DFT results

## Ni6GeO8 (space group P6_3mc, #186)
r2SCAN results
net magnetization: 0.00 μB per atom

## CoPtCu2 (space group Cmmm), on the lattice of CoNiCu2
PBE results
net magnetization: 0.44 μB per atom

## Hf2Co3Pt3B2 (space group P4mm, #99), constrained to the Hf2Rh3Pt3B2 lattice
r2SCAN results
net magnetization: 0.40 μB per atom

## BaSrRu2O6 (space group Imm2, #44)
HSE06 results
net magnetization: 0.40 μB per atom

## Co3Zn2O8 (space group P6_3mc, #186), +1% (0001) biaxial strain, out-of-plane dimension fixed
PBEsol results
net magnetization: 0.23 μB per atom

## GdCo2 (space group F-43m, #216)
PBEsol results
net magnetization: 0.00 μB per atom
experiment: GdCo2 (phase not stated): saturation moment per atom 1.67 μB (4.2 K, crystalline compound)

## CaMnSb2 (space group I4/mmm), at 8 GPa
PBEsol0 results
net magnetization: 0.00 μB per atom

## HfMoTi2O8 (space group Cmm2, #35)
PBE results
net magnetization: 0.17 μB per atom

## RuCoPtNi (space group Pmmm, #47)
PBE results
net magnetization: 0.92 μB per atom

## VPt2S3Se3 (space group P3m1, #156)
rev-vdW-DF2 results
net magnetization: 0.12 μB per atom

## fct CoPt, FM
PBEsol results
net magnetization: 1.17 μB per atom
experiment: CoPt (P4/mmm): net moment 1.2 μB/atom

## Fe4N (space group Pm-3m)
PBE results
net magnetization: 2.02 μB per atom
experiment: saturation moment per atom 1.772 μB (powder, magnetization)